Calculated properties

At the mBJ level, Mg$_5$Zn$_3$SSe$_7$ in R3m shows a theoretical direct gap E$_g$,dir of 3.048 eV.
At the PBE0 level, Sc$_3$InAl$_2$N$_6$ in C2 shows a theoretical direct gap E$_g$,dir of 3.692 eV.
According to PBE0@PBE, Cd$_3$ZnTe$_2$Se$_2$ in Cmm2 ((010) plane strained biaxially by +1%) has a theoretical direct gap E$_g$,dir of 1.895 eV.
According to HSE06@PBE, MgCdPbGeO$_6$ in R3 has a theoretical direct gap E$_g$,dir of 1.942 eV.
At the PBEsol level, a two-dimensional crystal of SnGeO$_4$ (uniaxial strain ε$_{xx}$ = -1.6%, x ∥ shortest lattice vector) shows a theoretical direct gap E$_g$,dir of 3.257 eV.
At the PBE+D3 level, In$_2$Ga$_3$N$_5$ in R3m shows a theoretical direct gap E$_g$,dir of 0.318 eV. In the lab, In2Ga3N5 (alloy, P63mc) shows a band gap of 2.05 eV (film, optical transmission).
At the HSE06@PBE level, Si$_2$GeO$_6$ in C2 ((010) plane strained biaxially by +0.8%) shows a theoretical direct gap E$_g$,dir of 6.618 eV.
At the PBE0@PBE level, AsF$_5$ in I4/m ((001) plane strained biaxially by -0.8%) shows a theoretical direct gap E$_g$,dir of 6.936 eV.
According to HSE06@PBE, GaAlAsSb in P3m1 (uniaxial [0001] strain of +0.8%) has a theoretical direct gap E$_g$,dir of 0.723 eV.
At the HSE06 level, ScAlN$_2$ in C2/m ((001) plane strained biaxially by +1%) shows a theoretical direct gap E$_g$,dir of 2.798 eV.
According to GLLB-SC, WMoTe$_4$ in P$\bar{6}$m2 has a theoretical direct gap E$_g$,dir of 1.226 eV.
According to HSE06@PBE, SnGeSi$_2$O$_8$ in Pmmm (uniaxial [010] strain of +2.4%) has a theoretical direct gap E$_g$,dir of 4.101 eV.
At the PBE level, Sb$_2$AsPO$_{10}$ in C2 (uniaxial [001] strain of -0.75%) shows a theoretical direct gap E$_g$,dir of 2.200 eV.
At the r2SCAN+rVV10 level, calcite-type InBO$_3$ in R$\bar{3}$c shows a theoretical direct gap E$_g$,dir of 4.084 eV.
According to PBEsol+D3, β-InSe in P6$_3$/mmc has a theoretical direct gap E$_g$,dir of 0.386 eV. In the lab, it shows a band gap of 1.27 eV (300 K, optical absorption).
At the HSE06@PBE level, zinc-blende AlSb (uniaxial [111] strain of -2%) shows a theoretical direct gap E$_g$,dir of 1.880 eV. In experiments on unstrained AlSb (F-43m), the smallest direct gap is 2.3 eV.